1. Ti4Nb3Ga (space group R-3m): PBE bulk modulus 130 GPa
2. Ni2B (space group I4/mcm): r2SCAN bulk modulus 277 GPa; vs experiment: bulk modulus 236.8 GPa (powder, high-pressure X-ray diffraction)
3. Ni3PtSi2 (space group P-62m), non-spin-polarized: r2SCAN bulk modulus 216 GPa
4. tolbachite (CuCl2): r2SCAN+rVV10 bulk modulus 23 GPa
5. Zn3SiAs2Te2 (space group P-4m2): r2SCAN+rVV10 bulk modulus 64 GPa
6. stannite Cu2ZnSnSe4: r2SCAN bulk modulus 64 GPa
7. Cs2PtKr (space group Fm-3m): r2SCAN+rVV10 bulk modulus 18 GPa
8. MgCrB4 (space group P6/mmm): r2SCAN bulk modulus 175 GPa
9. In4Se3 (space group Pnnm): r2SCAN+rVV10 bulk modulus 34 GPa
10. ThCr2Si2-type ScCo2Si2: r2SCAN bulk modulus 172 GPa
11. Tl2MnGeTe4 (space group I-42m): r2SCAN bulk modulus 24 GPa
12. Hg4B6O11 (space group C2): r2SCAN+rVV10 bulk modulus 41 GPa
13. RbPt3Hg4Bi (space group P6/mmm): r2SCAN bulk modulus 77 GPa
14. CaIrIn4 (space group Pmma): r2SCAN bulk modulus 73 GPa
15. NiGe(BO3)2 (space group R-3): r2SCAN+U bulk modulus 193 GPa
16. Ag2HgSnSe4 (space group Pc): r2SCAN+rVV10 bulk modulus 48 GPa